Computed values

Hf7SnO16 in P1, triclinic / hybrid DFT (HSE06) / computed band gap: 4.99 eV
Rb2CaHgF6 in P21/m, monoclinic / hybrid DFT (HSE06) / computed band gap: 4.39 eV
CsCuNpSe2S in Cmcm, orthorhombic / hybrid DFT (HSE06) / computed band gap: 1.71 eV
Sr3Y8CuF32 in Cm, monoclinic / r2SCAN0 / computed band gap: 7.03 eV
Li10Lu10O19 in C2 / DD-r2SCANH with spin-orbit coupling / computed band gap: 3.66 eV
Ba2ZrNbO6 in P-6m2, hexagonal / hybrid DFT (HSE06) / computed band gap: 1.74 eV
ScAlF6 in R-3 / DD-r2SCANH / computed band gap: 13.88 eV
Zn2Be3Si5N10 in Pc, monoclinic / DD-r2SCANH with spin-orbit coupling / computed band gap: 7.21 eV
IrIn3 in P42/mnm, tetragonal / DFT (r2SCAN) / computed band gap: 0.00 eV; vs observed: band gap 0 eV (metallic, no gap)
KMgZrF7 in Cmcm, orthorhombic / DFT (r2SCAN) / computed band gap: 6.80 eV
Ti6GaC5Sb in P3m1, trigonal / DFT (r2SCAN) / computed band gap: 0.00 eV
AgGePH3Br3 in Pc, monoclinic / hybrid DFT (HSE06) / computed band gap: 3.56 eV
CuHg2Cd8MoTe8Se4 in Cm, monoclinic / r2SCANh / computed band gap: 0.75 eV
Pb15NiS32 in I4, tetragonal / hybrid DFT (HSE06) / computed band gap: 0.92 eV
CaMgSnTe3 in P3m1, trigonal / r2SCAN+rVV10 / computed band gap: 1.00 eV
spinel zinc gallate in Fd-3m, cubic / DD-r2SCANH with spin-orbit coupling / computed band gap: 5.71 eV